DFT results

According to DFT (PBEsol), Nb2GaC in R3m has an elastic tensor component C13 of 133.7 GPa, an elastic tensor component C33 of 311.1 GPa, an elastic tensor component C44 of 136.5 GPa, a VRH Poisson's ratio of 0.242, a polycrystalline longitudinal sound velocity of 6.697 km s⁻¹ and a shear sound speed (polycrystalline) of 3.907 km s⁻¹. According to BEEF-vdW, trigonal Cd5 Hg3 S8 in P3m1 (P3m1 order with 38% unlike pairs) has a relative energy taking the P3m1 atomic ordering with 25% unlike-species pairs as zero of 0.366 meV per atom. At the PET-OMat-S (machine-learned potential) level, tetragonal Ag1 Al3 Mn2 in P4/mmm (-3% uniaxial strain along [001]) shows an elastic strain energy of 3.374 meV per atom and a tension-positive uniaxial stress of -1.797 GPa. At the SCAN level, TiBr2I2 in Cmmm (remark: doubtful) shows a CBM effective mass of 0.62 m_0. According to AM05, hexagonal C2 Sb1 Sn1 Zr4 in P-6m2 (remark: doubtful: it includes the strain energy of another functional's geometry) has a formation energy per atom of -0.88 eV per atom. At the DFT (PBEsol) level, rhombohedral La4 Zn3 in R-3 shows a compression modulus of 46 GPa. According to rVV10, C4F6 in R-3m (+1% biaxial strain in the (0001) plane) has a volume of 13.6 Å³ per atom. According to SevenNet-l3i5 (machine-learned potential), orthorhombic Al5 Pt3 in Cmmm has a Hill shear modulus of 20.99 GPa, a Hill-averaged Young's modulus of 60.07 GPa, a VRH Poisson's ratio of 0.431, a polycrystalline longitudinal sound velocity of 4.133 km s⁻¹, a shear sound speed (polycrystalline) of 1.440 km s⁻¹ and a Θ_D (elastic) of 198.6 K. According to rev-vdW-DF2, monoclinic Br2 O1 S1 in P2_1/c (at 1 GPa) has a volume of 24.2 Å³ per atom. According to DFT (PBEsol), ilmenite-type magnesium metagermanate (-1% uniaxial strain along [1-100]) has an elastic strain energy of 0.960 meV per atom and a tension-positive uniaxial stress of -2.918 GPa. According to SevenNet-l3i5 (machine-learned potential), hexagonal C2 Sc3 Sn1 in P6_3/mmc has a lowest zone-center optical phonon frequency (negative if imaginary) of 53.96 cm-1. At the WC level, tetragonal Ag4 Pt5 in I4/mmm shows a computed bandgap of 0.00 eV. At the hybrid DFT (HSE06) level, tetragonal Ag1 Ba6 Mg1 in I4/mmm shows a computed bandgap of 0.00 eV. At the DFT (r2SCAN) level, rhombohedral Be2 Se3 Te2 Zn3 in R3m (at 1 GPa) shows a volume of 22.4 Å³ per atom. At the PET-OMat-S (machine-learned potential) level, tetragonal Co1 Sn5 U1 in P4/mmm shows an elastic tensor component C44 of 16.86 GPa, a VRH Poisson's ratio of 0.346, a polycrystalline longitudinal sound velocity of 3.249 km s⁻¹, a shear sound speed (polycrystalline) of 1.577 km s⁻¹ and a Θ_D (elastic) of 185.8 K. According to hybrid DFT (HSE06), L12 FePd3 in Pm-3m (-0.8% uniaxial strain along [110]) has a density of states within about 0.2 eV of the Fermi energy of 0.328 states/eV per atom, an electron spin polarization in an energy window around E_F of -52.06 %, a largest on-site spin moment of 3.850 μB, an elastic strain energy of 0.456 meV per atom and a tension-positive uniaxial stress of -1.443 GPa. In experiments on unstrained FePd3 (ordered AuCu3 type, Pm-3m), the ordered moment is 2.73 μB (for Fe).